Hg2Zn2SeSTe2 (space group P3m1, No. 156), -1.5% uniaxial strain along [0001] | DFT-PBEsol | unit-cell parameter a: 4.286 angstrom | c-axis length: 13.74 angstrom | density ρ: 6.822 g/cm3 | average nearest-neighbor distance: 2.494 angstrom | d_min(Se–first shell): 2.426 angstrom | first-shell Se bond distance (max.): 2.652 angstrom
La2AlLuO6 (space group Pm, No. 6) | DFT-PBE | unit-cell parameter a: 5.863 angstrom | b: 3.857 angstrom | c-axis length: 7.963 angstrom | density ρ: 5.679 g/cm3 | average nearest-neighbor distance: 2.034 angstrom | conventional-cell β: 110.8 deg
Y2Ti2O3S3 (space group P-4m2, No. 115) | DFT-PBEsol | unit-cell parameter a: 3.670 angstrom | c-axis length: 12.30 angstrom | density ρ: 4.185 g/cm3 | average nearest-neighbor distance: 2.205 angstrom
Sr3Fe2O5 (space group Immm), -1% biaxial strain in the (001) plane | DFT-PBEsol | unit-cell parameter a: 3.511 angstrom | b: 3.747 angstrom | c-axis length: 20.13 angstrom | density ρ: 5.698 g/cm3 | average nearest-neighbor distance: 2.085 angstrom | d_min(Fe–first shell): 1.874 angstrom; vs expt.: Sr3Fe2O5 (Immm): a = 3.517, b = 3.954, c = 20.917 Å (synchrotron powder X-ray diffraction, on the paper's own axes)
Pb2ZrTiO6 (space group P4mm), -0.5% uniaxial strain along [110] | DFT-PBE | unit-cell parameter a: 5.649 angstrom | c-axis length: 4.470 angstrom | density ρ: 7.561 g/cm3 | average nearest-neighbor distance: 2.040 angstrom | first-shell Zr bond distance (max.): 2.102 angstrom | average transverse strain: 0.286 %
BaMgSe2 (space group R-3m, No. 166), at 6 GPa | DFT-PBE | unit-cell parameter a: 4.147 angstrom | c-axis length: 20.52 angstrom | density ρ: 5.209 g/cm3 | average nearest-neighbor distance: 2.859 angstrom
Ca2CuO2Br2, nanosheet | DFT-PBEsol | unit-cell parameter a: 3.816 angstrom | average nearest-neighbor distance: 2.370 angstrom | thickness d from the bottommost to the topmost atom: 5.956 angstrom | d_min(Br–first shell): 2.978 angstrom | first-shell Br bond distance (max.): 3.056 angstrom
V11ReB8 (space group P2/m, No. 10) | DFT-PBE | unit-cell parameter a: 5.746 angstrom | b: 3.025 angstrom | c-axis length: 11.50 angstrom | conventional-cell β: 90.00 deg
CdZnAsI (space group R3m, No. 160), -3% biaxial strain in the (0001) plane | DFT-PBEsol | unit-cell parameter a: 4.297 angstrom | c-axis length: 21.85 angstrom | density ρ: 5.413 g/cm3 | average nearest-neighbor distance: 2.495 angstrom | d_min(I–first shell): 2.820 angstrom | first-shell I bond distance (max.): 2.820 angstrom
In4PSb3 (space group Pmm2, No. 25) | DFT-r2SCAN | unit-cell parameter a: 4.517 angstrom | b: 9.056 angstrom | c-axis length: 6.383 angstrom | density ρ: 5.441 g/cm3 | average nearest-neighbor distance: 2.705 angstrom
β-PdCu, at 3 GPa | DFT-PBEsol | unit-cell parameter a: 2.947 angstrom | density ρ: 11.03 g/cm3 | average nearest-neighbor distance: 2.552 angstrom | d_min(Cu–first shell): 2.552 angstrom | first-shell Cu bond distance (max.): 2.552 angstrom | change in cell volume: -1.541 %; vs expt.: PdCu (CsCl type, Pm-3m) at ambient pressure: a = 2.99 Å
Gd2HfRh5B2 (space group P4/mbm, No. 127) | PBE+U | unit-cell parameter a: 9.717 angstrom | c-axis length: 3.260 angstrom
gamma-HMnO2 (space group P21/c) | DFT-r2SCAN | unit-cell parameter a: 5.276 angstrom | b: 5.253 angstrom | c-axis length: 5.317 angstrom | density ρ: 4.346 g/cm3 | average nearest-neighbor distance: 1.372 angstrom | conventional-cell β: 114.2 deg; vs expt.: a = 5.3, b = 5.278, c = 5.307 Å (on the paper's own axes), density = 4.35 g/cm³ (manganite, average specific gravity of natural samples)
NaLiFe2F6 (space group Amm2, No. 38), -1% uniaxial strain along [100] | DFT-PBEsol | unit-cell parameter a: 7.326 angstrom | b: 2.841 angstrom | c-axis length: 10.21 angstrom | density ρ: 3.994 g/cm3 | average nearest-neighbor distance: 2.069 angstrom | d_min(F–first shell): 2.025 angstrom
SnGeSeTe (space group Pmn21, No. 31) | rev-vdW-DF2 | unit-cell parameter a: 4.154 angstrom | b: 11.42 angstrom | c-axis length: 4.713 angstrom | density ρ: 5.909 g/cm3 | average nearest-neighbor distance: 2.774 angstrom | d_min(Sn–first shell): 2.964 angstrom
Co3Cu (space group P-3m1, No. 164) | DFT-PBEsol | unit-cell parameter a: 2.463 angstrom | c-axis length: 16.11 angstrom | density ρ: 9.430 g/cm3 | average nearest-neighbor distance: 2.423 angstrom | d_min(Co–first shell): 2.403 angstrom | first-shell Co bond distance (max.): 2.526 angstrom